Comparing methods with experiment: lattice constant a

Zr6Co16Si7 G phase
- experiment: 11.417 Å (Mg6Cu16Si7 type)
- experiment: 11.447 Å (Th6Mn23 type (G phase))
- calculated, DFT-PBE: 11.38 Å

LuPd5Al2 (I4/mmm)
- experiment: 4.089 Å
- calculated, DFT-PBEsol: 4.06 Å

Ni3In (P63/mmc)
- experiment: 5.32 Å (Ni3Sn type)
- calculated, DFT-PBEsol: 5.266 Å
- calculated, DFT-r2SCAN: 5.288 Å

rock-salt NaH
- experiment: 4.89 Å (rock salt)
- experiment: 4.88 Å (rock salt, X-ray diffraction)
- experiment: 4.879 Å (fcc)
- experiment: 4.883 Å (298 K, synchrotron powder diffraction)
- calculated, DFT (LDA): 4.691 Å
- calculated, DFT-r2SCAN: 4.786 Å
- calculated, DFT-HSE06: 4.804 Å
- calculated, PBE0: 4.805 Å
- calculated, DFT-PBEsol: 4.792 Å

Co9S8 (Fm-3m)
- experiment: 9.926 Å (cubic, Co-poor limit)
- experiment: 9.93 Å (X-ray powder diffraction)
- experiment: 9.927 Å
- experiment: 9.928 Å (cubic, Co-rich limit)
- calculated, DFT-PBE: 9.789 Å
- calculated, DFT-r2SCAN: 9.716 Å

nitronium nitrate (N2O5) (P63/mmc)
- experiment: 5.45 Å (293 K)
- calculated, HSE06+D3: 5.452 Å

CLYC (Cs2LiYCl6)
- experiment: 10.479 Å (elpasolite (cubic K2NaAlF6 type), powder X-ray diffraction)
- experiment: 10.486 Å (diffraction)
- calculated, DFT-r2SCAN: 10.49 Å
- calculated, DFT-HSE06: 10.55 Å
- calculated, DFT-PBE: 10.61 Å
- calculated, DFT-PBEsol: 10.36 Å

Ni3Pb2S2 (R-3m)
- experiment: 5.576 Å (shandite (β), 298 K)
- experiment: 5.591 Å (powder X-ray diffraction)
- experiment: 5.565 Å (shandite)
- calculated, DFT-PBE: 5.69 Å
- calculated, DFT-r2SCAN: 5.632 Å
- calculated, DFT-PBEsol: 5.554 Å

SmAlGe (I41md)
- experiment: 4.193 Å (LaPtSi-type tetragonal, 300 K, powder XRD)
- calculated, DFT-PBE: 4.304 Å
- calculated, DFT (LDA): 4.182 Å

Ca3Cu2Zn2P4 (P-3m1)
- experiment: 4.034 Å (diffraction)
- calculated, DFT-PBEsol: 3.993 Å
- calculated, DFT-r2SCAN: 4.014 Å

MnZn3 (Pm-3m)
- experiment: 3.85 Å (L1_2, alpha, stable below 320 C)
- calculated, DFT (LDA): 3.655 Å

SrPd2As2 (I4/mmm)
- experiment: 4.376 Å (ThCr2Si2-type, collapsed tetragonal, powder XRD)
- calculated, DFT-PBE: 4.441 Å
- calculated, DFT (LDA): 4.323 Å
- calculated, DFT-PBEsol: 4.36 Å
- calculated, DFT-r2SCAN: 4.395 Å